Computed values

We ran PBEsol+U on pyrochlore Mn2Sc2O7 (remark: without LO-TO splitting) and found that its highest optical phonon frequency at Γ is 747 1/cm.
When Ca5Al2Sb6 (Pbam) is calculated with r²SCAN+rVV10 (remark: without LO-TO splitting), the highest optical phonon frequency at Γ is 314 1/cm.
When Y4PtGa12 (Im-3m) is calculated with r²SCAN (remark: without LO-TO splitting), the highest optical phonon frequency at Γ is 214 1/cm.
When K4CaU3O12 (Im-3m) is calculated with r²SCAN (remark: has imaginary modes; without LO-TO splitting), the highest optical phonon frequency at Γ is 794 1/cm.
We ran r²SCAN on BaPd2F8 (C2/m) (remark: has imaginary modes; without LO-TO splitting) and found that its highest optical phonon frequency at Γ is 584 1/cm.
We ran r²SCAN+rVV10 on CdTe (P6422) (remark: without LO-TO splitting) and found that its highest optical phonon frequency at Γ is 167 1/cm. When CdTe (F-43m) is measured, the highest zone-centre phonon is 141 cm⁻¹ (Raman scattering).
We ran r²SCAN+rVV10 on KSnAsS5 (Pbam) (remark: without LO-TO splitting) and found that its highest optical phonon frequency at Γ is 514 1/cm.
When Ba4Mn2O7 (Cmce) is calculated with r²SCAN+U (remark: without LO-TO splitting), the highest optical phonon frequency at Γ is 613 1/cm.
When BaAu2P4 (Fddd) is calculated with r²SCAN (remark: without LO-TO splitting), the highest optical phonon frequency at Γ is 454 1/cm.
We ran r²SCAN on Sm3InN (Pm-3m) (remark: without LO-TO splitting) and found that its highest optical phonon frequency at Γ is 375 1/cm.
When Na3As-type Na3Sb is calculated with r²SCAN+rVV10 (remark: without LO-TO splitting), the highest optical phonon frequency at Γ is 206 1/cm.
When Ca2MnSbO6 (P-1) is calculated with r²SCAN+U (remark: without LO-TO splitting), the highest optical phonon frequency at Γ is 732 1/cm.
When La3Nb2N6 (I4/mmm) is calculated with r²SCAN (remark: without LO-TO splitting), the highest optical phonon frequency at Γ is 710 1/cm.
When AlW2MoO8 (P2/c) is calculated with r²SCAN+U (remark: without LO-TO splitting), the highest optical phonon frequency at Γ is 828 1/cm.
We ran r²SCAN on LiHoS2 (R-3m) (remark: without LO-TO splitting) and found that its highest optical phonon frequency at Γ is 291 1/cm.
We ran r²SCAN on AuGaO2 (P63/mmc) (remark: without LO-TO splitting) and found that its highest optical phonon frequency at Γ is 711 1/cm.